Simulation summary

With DFT-PBEsol, we obtain for Y6NbS12 (R-3) an elastic constant C33 of 104.5 GPa, an elastic constant C44 of 13.11 GPa, a Poisson's ratio (Hill average) of 0.415, a longitudinal speed of sound in a polycrystal of 4.719 km/s, a transverse speed of sound in a polycrystal of 1.802 km/s and an elastic Debye temperature of 215.4 K.

With PET-MAD-S 1.6 (machine-learned potential), we obtain for Ca2Ag2SeTeF2 (P4mm) an elastic constant C44 of 27.72 GPa, a Poisson's ratio (Hill average) of 0.309, a longitudinal speed of sound in a polycrystal of 4.102 km/s, a transverse speed of sound in a polycrystal of 2.155 km/s and an elastic Debye temperature of 265.6 K.

With hybrid DFT (HSE06), we obtain for α-GeS (-1.6% uniaxial strain along [001]) a calculated band gap of 1.74 eV. In the lab, unstrained GeS (Pnma) shows a band gap of 1.6 eV.

With hybrid DFT (HSE06), we obtain for rock-salt PbSe (Fm-3m) (-1% biaxial strain in the (110) plane) a calculated band gap of 0.57 eV. Measurements on unstrained PbSe (Fm-3m) find a band gap of 0.28 eV (direct).

Calculations on HfZrNiSi3 (Amm2) (on the lattice of HfTiNiSi3) with DFT (r2SCAN) (remark: without LO-TO splitting) yield a highest zone-center phonon frequency of 412 cm-1.

With DFT (r2SCAN), we obtain for MoSi2 (P4/mmm) (on the lattice of FeSi2) a density of states within about 0.2 eV of the Fermi level of 0.593 states/eV per atom and a mean Fermi velocity of 4.007 10⁵ m/s.

With PET-MAD-S 1.6 (machine-learned potential), we obtain for YZrCu2In2 (P-6m2) a volume of 20.3 Å³/atom.

Calculations on AgNi (Pm-3m) with DFT (LDA) yield a density of states within about 0.2 eV of the Fermi level of 1.573 states/eV per atom, a mean Fermi velocity of 2.020 10⁵ m/s, a spin polarisation near the Fermi level of -47.23 % and a largest spin moment on one atom of 0.201 μB.

Calculations on In3Al4P7 (R3m) with PET-OMat-S (machine-learned potential) yield an elastic constant C44 of 33.77 GPa, a Poisson's ratio (Hill average) of 0.274, a Vickers hardness (empirical estimate) of 5.730 GPa, a longitudinal speed of sound in a polycrystal of 5.955 km/s, a transverse speed of sound in a polycrystal of 3.324 km/s and an elastic Debye temperature of 386.8 K.

With DFT (LDA), we obtain for InGa3PSb3 (Cm) a volume of 22.1 Å³/atom.

With MACE-MPA-0 (machine-learned potential), we obtain for Cs2CaCd2S4 (C2/m) (remark: without LO-TO splitting) a highest zone-center phonon frequency of 271 cm-1.

With MACE-MPA-0 (machine-learned potential), we obtain for NaCuHgSnS4 (I-4) (on the lattice of AgCuHgSnS4) (remark: without LO-TO splitting) a highest zone-center phonon frequency of 319 cm-1.

Calculations on LaNi2Ge2 (I4/mmm) with HSE12 yield a density of states within about 0.2 eV of the Fermi level of 0.446 states/eV per atom.

Calculations on Nb3W3Ge2Si (P-62m) with DFT (r2SCAN) (remark: without LO-TO splitting) yield a highest zone-center phonon frequency of 479 cm-1.

Calculations on ScTiCo2 (Cmmm) with DFT (r2SCAN) (remark: doubtful: two programs disagree under PBEsol) yield a net magnetic moment of 0.27 μB/atom.

Calculations on CuSn2GaO4 (C2/m) (+1% uniaxial strain along [001]) with DFT-PBEsol (remark: without LO-TO splitting) yield a highest zone-center phonon frequency of 635 cm-1.

With GW (G0W0@r2SCAN), we obtain for Ba2ZrHfO6 (Fm-3m) a calculated band gap of 5.06 eV.

Calculations on Zr2SiGeO8 (I-4m2) with hybrid DFT (HSE06) (remark: doubtful: it includes the strain energy of another functional's geometry) yield an energy of mixing from ZrSiO4 and ZrGeO4 in the I41/amd structure of 5.627 meV/atom.

With DFT (r2SCAN), we obtain for Fe2Pd3Ag (P4/mmm) a net magnetic moment of 1.22 μB/atom.

With PBEsol+U, we obtain for Cu2Ge3O8 (C2/m) (remark: not the ground state) a mean electron effective mass of 3.54 m_e.

With DFT-PBEsol, we obtain for Nb2MoAu (P4/mmm) (remark: doubtful) a resistivity times mean free path, ρλ (along c) of 7.853 10⁻¹⁶ Ω m².

Calculations on Li2CaMgBr4Cl2 (P1) with DFT (LDA) yield a calculated band gap of 4.65 eV.

Calculations on ZrTiGe2O8 (Immm) with DFT-PBEsol (remark: doubtful: the cell and its end members may not have kept one structure) yield an energy of mixing from TiGeO4 and ZrGeO4 in the Cmmm structure of 5.710 meV/atom.

Calculations on Zr2N2O (I4/mmm) with SevenNet-0+D3(BJ) (machine-learned potential) yield a bulk modulus of 132 GPa.

With DFT (r2SCAN), we obtain for Ba2LuO3Cl (P4/nmm) a mean electron effective mass of 0.65 m_e.

With hybrid DFT (HSE06), we obtain for ScVO4 (P2/c) (-2.4% uniaxial strain along [010], other dimensions held) a calculated band gap of 3.37 eV. Experimentally, unstrained ScVO4 (I41/amd) has an optical gap of 3.49 eV (77 K, lowest band of the luminescence excitation spectrum).

Calculations on RbAg2H3 (Immm) (on the lattice of RbNa2H3) with DFT (LDA) yield a calculated band gap of 0.00 eV.

Calculations on RbBa2SbO (P4/mmm) with DFT (r2SCAN) yield a volume of 32.1 Å³/atom.

Calculations on Al5P2As3 (I-4m2) (at 3 GPa) with DD-r2SCANH yield a calculated band gap of 2.33 eV.

With hybrid DFT (HSE06), we obtain for TaHfV2N4 (Pmm2) a volume of 9.9 Å³/atom.

Calculations on Sn2TiS3Se3 (P3m1) with rVV10 yield a volume of 24.0 Å³/atom.

With r2SCAN+D4, we obtain for SrGa4O7 (C2/c) (+1.6% uniaxial strain along [001]) a volume of 14.2 Å³/atom. As measured, unstrained SrGa4O7 (C2/c) has a volume of 14.11 Å³/atom (diffraction).